Pb₄CdS₃Se₂ in R3m, +0.75% biaxial strain in the (11-20) plane / hybrid DFT (HSE06) / theoretical bandgap energy 0.96 eV
LaAgAuGa₂ in P4/nmm / HSEsol / theoretical bandgap energy 0.00 eV
InGaAlP₃ in P3m1 / GW (G0W0@PBE) / theoretical bandgap energy 1.83 eV
Ni₃Ag₃Sn₂ in P4mm, -2.4% biaxial strain in the (001) plane / DFT (PBEsol) / theoretical bandgap energy 0.00 eV
Lu₃Cu₃SeS₅ in P31m / SOGGA / theoretical bandgap energy 1.34 eV
In3CuO in P4/mbm / hybrid DFT (HSE06) / theoretical bandgap energy 0.00 eV
LaBiIn₂O₆ in Pmn2₁ / DFT (r2SCAN) / theoretical bandgap energy 3.33 eV
K₂TaAlO₆ in P4/mmm, P4/mmm order with 33% unlike pairs / DFT (PBEsol) / theoretical bandgap energy 0.00 eV
Cd4MgSe5 in I-4 / hybrid DFT (HSE06) / theoretical bandgap energy 1.90 eV
Al2GeSe in I-42d / WC / theoretical bandgap energy 1.14 eV
Rh in Fm-3m / hybrid DFT (HSE06) / theoretical bandgap energy 0.00 eV [measured: band gap 0 eV (a metal, no gap)]
reidite (zirconium silicate), +1.5% biaxial strain in the (110) plane, other dimensions held / hybrid DFT (HSE06) / theoretical bandgap energy 5.90 eV [measured: unstrained ZrSiO4 (body-centred tetragonal, I41/amd): band gap 6.5 eV (approximate)]
ordered In₀.₇₅Al₀.₂₅P₀.₅Sb₀.₅ in P3m1, +0.5% biaxial strain in the (10-10) plane / B3PW91 (remark: doubtful) / theoretical bandgap energy 0.55 eV
C₂H₆Se₆ in P2₁/c, at 4 GPa / HSE06+D3(BJ) / theoretical bandgap energy 0.00 eV
Mg₄FeSTe₄ in I4̄ / DFT (PBEsol) / theoretical bandgap energy 0.00 eV
ordered KBr₀.₈I₀.₂ in C2/m, on the lattice of Tl5Br4I / DFT (r2SCAN) / theoretical bandgap energy 4.50 eV
krypton in Fm3̄m, at 4 GPa / GW (G0W0@HSE06) / theoretical bandgap energy 11.47 eV [measured: Kr (solid) at ambient pressure: band gap 11.6 eV (direct)]
Sc₂Au₂Zn₃ in C2/m, -1.2% biaxial strain in the (100) plane / DFT (PBEsol) / theoretical bandgap energy 0.00 eV
MgPd₄O₈ in R3̄m / HISS+SOC (remark: doubtful) / theoretical bandgap energy 1.85 eV
Ta₅Al in Cmmm, +2.25% uniaxial strain along [010] / DFT (PBEsol) / theoretical bandgap energy 0.00 eV
Mn₂Fe₃Co₂ in Cm / DFT (r2SCAN) / theoretical bandgap energy 0.00 eV
BaAl₂B₂O₇ in Cmcm / HSEsol / theoretical bandgap energy 6.85 eV [measured: BaAl2B2O7 (R32): optical gap 6.19 eV]
RhNi₂Cu₂Al₅ in P4mm, +1% biaxial strain in the (001) plane, other dimensions held / HSE12s / theoretical bandgap energy 0.00 eV
SrPbZr₃O₈ in Cm / DFT (PBEsol) / theoretical bandgap energy 3.34 eV